Calculated properties

| Crystal | Space group | Case | measured | Theory | Result |
|---|---|---|---|---|---|
| cubic Sn3As8 | I213 | - | - | r2SCAN | density ρ 4.48 g cm⁻³; formation energy ΔEcp relative to the most competing phases 35 meV per atom; cohesion energy 2.97 eV/atom |
| hexagonal Fe3Rh7O15 | P63/mcm | - | - | r2SCAN+U | net magnetization after relaxing the spin orientations 0.00 T; EFM − E_min (minimum over collinear and non-collinear orders) 319 meV per magnetic atom |
| tetragonal SrCo2P2 | I4/mmm | - | volume 16.71 Å³/atom (diffraction) | PBEsol | atomic volume 16 Å³/atom |
| ZnAlPO | Pca21 | - | - | r2SCAN+rVV10 | density ρ 3.61 g cm⁻³; formation energy ΔEcp relative to the most competing phases 127 meV per atom; cohesion energy 4.46 eV/atom |
| rhombohedral VBN2 | R3m | - | - | r2SCAN | density ρ 5.05 g cm⁻³; formation energy ΔEcp relative to the most competing phases 431 meV per atom; cohesion energy 6.05 eV/atom |
| monoclinic K5Ag6TbCu2F32 | P2 | - | - | HSE06 | atomic volume 17 Å³/atom |
| monoclinic B | C2 | spin polarization neglected | B (rhombohedral, R-3m): Young's modulus 441 GPa; B (β-rhombohedral (R-105), R-3m): shear modulus 203 GPa (sound velocity) | r2SCAN | modulus of rigidity 163 GPa; E-modulus 386 GPa |
| tetragonal CuPtS2 | I41/amd | - | - | r2SCAN+rVV10 | magnetic moment per atom 0.0 μ_B/atom |
| Ni3TiTe5 | R-3m | - | - | r2SCAN+rVV10 | magnetic moment per atom 0.0 μ_B/atom |
| monoclinic Mo5N4 | P21/c | - | - | PET-MAD, harmonic, on a structure that the potential relaxed and DFT didn't | wavenumber of the lowest-lying q = 0 optical phonon computed with an ML potential (negative for an unstable mode) 48 cm⁻¹; highest Γ-point phonon frequency without LO-TO splitting (machine-learning potential) 582 cm⁻¹; MLIP-predicted frequency of the softest cell-doubling mode (negative for an unstable mode) 25 cm⁻¹; frequency of the most unstable phonon mode with a machine-learned interatomic potential (negative, or 0 if all modes are stable) 0 cm⁻¹; phonon ω_max (MLIP) 587 cm⁻¹; mean phonon frequency ⟨ω⟩ (MLIP) 321 cm⁻¹ |
| rhombohedral Y2ScZrO5N | R3m | - | - | r2SCAN | atomic volume 14 Å³/atom |
| Mg7Sc5Ti6S24 | P-3m1 | double counting: fixed, bands: r2scan, kelvin: 300 | - | r2SCAN+DMFT at 300 K with a fixed double counting, paramagnetic | calculated paramagnetic-phase band gap from dynamical mean-field theory 0.0 eV; largest PM-state long-lived site magnetic moment along one axis calculated with DMFT 0.42 μB; largest equal-time local moment along one axis in DMFT 1.47 μB |
| TcClF3 | P21/c | - | - | r2SCAN+rVV10 | density ρ 3.74 g cm⁻³; cohesion energy 4.15 eV/atom |
| orthorhombic Gd2RuO5 | Pnma | double counting: following, bands: pbesol, kelvin: 600 | - | PBEsol+DMFT at 600 K | relative contribution of one type of magnetic ion to the states at the poorer band edge (DMFT) 0.00 % |
| triclinic Sr2SnWO6 | P-1 | - | - | r2SCAN+rVV10 | density ρ 6.47 g cm⁻³; formation energy ΔEcp relative to the most competing phases 53 meV per atom; cohesion energy 5.96 eV/atom |
| monoclinic Sr3CoRuO6 | C2/c | - | - | r2SCAN+U | calculated minimum direct energy gap 0.77 eV |
| orthorhombic Rb2PdCr2Te4 | Fmmm | - | - | HSEsol | magnetic moment per atom 0.0 μ_B/atom |
| rhombohedral NaInGeAs | R-3m | - | - | r2SCAN+rVV10 | E_f -0.3 eV/atom |
| monoclinic RePdP2 | P2/m | - | - | r2SCAN+rVV10 | E_f -0.4 eV/atom |
| tetragonal Ba3Mn4Zn4As4Te5 | P-4m2 | - | - | r2SCAN+rVV10 | largest site-resolved magnetic moment 3.95 μB; μ_0M_s 0.00 T; ferromagnetic stabilization energy relative to the lowest competing magnetic order -434 meV per magnetic atom |
| cubic Ba2AlIO6 | Fm-3m | - | - | r2SCAN | modulus of rigidity 87 GPa; E-modulus 220 GPa |
| KMnO2 | Cmcm | - | - | r2SCAN+U | atomic volume 17 Å³/atom |
| Mn3ZrS5 | C2/m | - | - | r2SCAN+rVV10 | largest site-resolved magnetic moment 4.28 μB; μ_0M_s 0.00 T; ferromagnetic stabilization energy relative to the lowest competing magnetic order -91 meV per magnetic atom |
| tetragonal RbNdTa2O6 | P4mm | - | - | r2SCAN | atomic volume 17 Å³/atom |